{"compound": "Rb2LiGaF6", "space_group": "R-3m", "experiment": "a = 5.86, c = 28.59 Å (12L elpasolite, Cs2NaCrF6 type)", "method": "DFT-r2SCAN", "lattice parameter along the a axis [angstrom]": 5.838, "c [angstrom]": 28.39}
{"compound": "VNb4Ge3", "space_group": "I4/mcm, no. 140", "method": "DFT-r2SCAN", "lattice parameter along the a axis [angstrom]": 10.11, "c [angstrom]": 5.014, "D_calc [g cm⁻³]": 8.309, "mean NN distance [angstrom]": 2.611, "minimum nearest-neighbour distance [angstrom]": 2.507}
{"compound": "rhombohedral Al4C3", "space_group": "R-3m, no. 166", "system": "Sb incorporated on the Al sublattice (site 1 of 2), 1-in-28 replacement", "method": "DFT-r2SCAN", "lattice parameter along the a axis [angstrom]": 3.354, "c [angstrom]": 25.00, "mean distance between the dopant and its 4 nearest neighbours [angstrom]": 2.103, "ΔV_atom/V_atom [%]": 1.473}
{"compound": "beta-RbCO2", "experiment": "a = 6.295, b = 11.288, c = 3.622 Å (diffraction, on the paper's own axes)", "method": "DFT-HSE06", "lattice parameter along the a axis [angstrom]": 6.334, "length of lattice vector b [angstrom]": 11.38, "c [angstrom]": 3.667}
{"compound": "Ba6NO3F2", "space_group": "C2/m, no. 12", "system": "Cs incorporated on the Ba sublattice (site 2 of 2), 1-in-18 replacement", "method": "DFT-r2SCAN", "lattice parameter along the a axis [angstrom]": 6.861, "length of lattice vector b [angstrom]": 11.91, "c [angstrom]": 6.870, "mean distance between the dopant and its 6 nearest neighbours [angstrom]": 3.035, "ΔV_atom/V_atom [%]": 1.404}
{"compound": "ordered CdS0.6Te0.4", "space_group": "R3m, no. 160", "system": "Cl incorporated on the S sublattice (site 2 of 3), 1-in-12 replacement", "method": "DFT-r2SCAN", "lattice parameter along the a axis [angstrom]": 4.377, "c [angstrom]": 53.38, "mean distance between the dopant and its 4 nearest neighbours [angstrom]": 2.839, "ΔV_atom/V_atom [%]": 1.569}
{"compound": "FeIrPt6", "space_group": "C2/m", "system": "Al substituting for Fe, 1 in 4", "method": "DFT-PBEsol", "lattice parameter along the a axis [angstrom]": 5.457, "length of lattice vector b [angstrom]": 5.456, "c [angstrom]": 8.293, "mean distance between the dopant and its 12 nearest neighbours [angstrom]": 2.705, "ΔV_atom/V_atom [%]": 0.221}
{"compound": "ordered Sr3In0.5Al0.5", "space_group": "I4/mmm, no. 139", "method": "DFT-r2SCAN", "lattice parameter along the a axis [angstrom]": 5.798, "c [angstrom]": 20.95, "D_calc [g cm⁻³]": 3.148, "mean NN distance [angstrom]": 3.634, "minimum nearest-neighbour distance [angstrom]": 3.478}
{"compound": "KNOF2", "space_group": "Pnma, no. 62", "method": "DFT-r2SCAN", "lattice parameter along the a axis [angstrom]": 6.901, "length of lattice vector b [angstrom]": 6.244, "c [angstrom]": 7.194, "D_calc [g cm⁻³]": 2.295, "mean NN distance [angstrom]": 1.750, "minimum nearest-neighbour distance [angstrom]": 1.129}
{"compound": "In3AsSb2", "space_group": "C2/m, no. 12", "system": "Sn incorporated on the Sb sublattice (next to 5 In and 1 Sb), 1-in-8 replacement", "method": "DFT-r2SCAN", "lattice parameter along the a axis [angstrom]": 6.095, "length of lattice vector b [angstrom]": 5.944, "c [angstrom]": 18.04, "mean distance between the dopant and its 6 nearest neighbours [angstrom]": 3.037, "ΔV_atom/V_atom [%]": 0.098}
{"compound": "GaPt7Ca2Si3", "space_group": "I-4m2, no. 119", "system": "Bi incorporated on the Si sublattice (5-fold site), 1-in-6 replacement", "method": "DFT-r2SCAN", "lattice parameter along the a axis [angstrom]": 4.061, "c [angstrom]": 28.00, "mean distance between the dopant and its 5 nearest neighbours [angstrom]": 2.686, "ΔV_atom/V_atom [%]": 3.525}
{"compound": "Pd2Pt3Mg2", "space_group": "C2/m, no. 12", "system": "Fe incorporated on the Pt sublattice (next to 3 Mg, 5 Pd and 4 Pt), 1-in-12 replacement", "method": "DFT-PBEsol", "lattice parameter along the a axis [angstrom]": 8.547, "length of lattice vector b [angstrom]": 3.987, "c [angstrom]": 6.274, "mean distance between the dopant and its 12 nearest neighbours [angstrom]": 2.733, "ΔV_atom/V_atom [%]": -0.606}
{"compound": "Mg3N2", "space_group": "Ia-3, no. 206", "system": "Co incorporated on the Mg sublattice, 1-in-24 replacement", "method": "DFT-HSE06", "lattice parameter along the a axis [angstrom]": 9.904, "mean distance between the dopant and its 4 nearest neighbours [angstrom]": 2.121, "ΔV_atom/V_atom [%]": -0.452}
{"compound": "Hf3N", "space_group": "P6322", "system": "Sn substituting for Hf, 1 in 18", "method": "DFT-r2SCAN", "lattice parameter along the a axis [angstrom]": 5.575, "c [angstrom]": 5.175, "mean distance between the dopant and its 2 nearest neighbours [angstrom]": 2.612, "ΔV_atom/V_atom [%]": 0.163}
{"compound": "La5As4Bi", "space_group": "R-3m, no. 166", "method": "DFT-r2SCAN", "lattice parameter along the a axis [angstrom]": 4.435, "c [angstrom]": 54.76, "D_calc [g cm⁻³]": 6.425, "mean NN distance [angstrom]": 3.122, "minimum nearest-neighbour distance [angstrom]": 3.096}
{"compound": "Bi2Pb2Se5", "space_group": "P-3m1, no. 164", "system": "Sb incorporated on the Pb sublattice, 1-in-8 replacement", "method": "r2SCAN+rVV10", "lattice parameter along the a axis [angstrom]": 4.230, "c [angstrom]": 16.80, "mean distance between the dopant and its 6 nearest neighbours [angstrom]": 2.927, "ΔV_atom/V_atom [%]": -0.312}
{"compound": "Zn5MgS5Se", "space_group": "P3m1, no. 156", "system": "Bi incorporated on the Se sublattice, 1-in-4 replacement", "method": "DFT-r2SCAN", "lattice parameter along the a axis [angstrom]": 3.879, "c [angstrom]": 19.21, "mean distance between the dopant and its 4 nearest neighbours [angstrom]": 2.606, "ΔV_atom/V_atom [%]": 1.359}
{"compound": "BiCaO2I", "space_group": "I4mm, no. 107", "method": "DFT-r2SCAN", "lattice parameter along the a axis [angstrom]": 3.994, "c [angstrom]": 13.51}
{"compound": "ScNi2Al2", "space_group": "P4/nmm", "system": "Lu substituting for Sc, 1 in 8", "method": "DFT-r2SCAN", "lattice parameter along the a axis [angstrom]": 3.818, "c [angstrom]": 10.34, "mean distance between the dopant and its 16 nearest neighbours [angstrom]": 3.092, "ΔV_atom/V_atom [%]": 0.494}
{"compound": "Zn8S5Se3", "space_group": "Pmm2", "method": "DFT-HSE06", "lattice parameter along the a axis [angstrom]": 3.908, "length of lattice vector b [angstrom]": 15.66, "c [angstrom]": 5.519}
{"compound": "Y3Mg8Ca", "space_group": "P3m1, no. 156", "system": "Ti incorporated on the Y sublattice (next to 3 Ca, 12 Mg and 1 Y), 1-in-9 replacement", "method": "DFT-r2SCAN", "remark": "doubtful", "lattice parameter along the a axis [angstrom]": 6.073, "mean distance between the dopant and its 16 nearest neighbours [angstrom]": 3.559, "ΔV_atom/V_atom [%]": -1.246}
{"compound": "Ni6Cu7Al", "space_group": "Amm2", "system": "Zn substituting for Ni (site 1 of 6), 16.7% Zn", "method": "DFT-r2SCAN", "lattice parameter along the a axis [angstrom]": 4.111, "length of lattice vector b [angstrom]": 2.567, "c [angstrom]": 30.21, "mean distance between the dopant and its 12 nearest neighbours [angstrom]": 2.577, "ΔV_atom/V_atom [%]": 2.273}
{"compound": "Sc2Ag2SnS6", "space_group": "C2/m", "method": "DFT-r2SCAN", "lattice parameter along the a axis [angstrom]": 6.444, "length of lattice vector b [angstrom]": 11.22, "c [angstrom]": 6.665, "D_calc [g cm⁻³]": 4.362, "mean NN distance [angstrom]": 2.561, "∠(a, c) of the conventional cell [deg]": 103.1}
{"compound": "Y8CTe3S3", "space_group": "R-3m", "system": "Se substituting for S, 1 in 6", "method": "DFT-r2SCAN", "lattice parameter along the a axis [angstrom]": 8.028, "c [angstrom]": 20.98, "mean distance between the dopant and its 6 nearest neighbours [angstrom]": 2.827, "ΔV_atom/V_atom [%]": 1.007}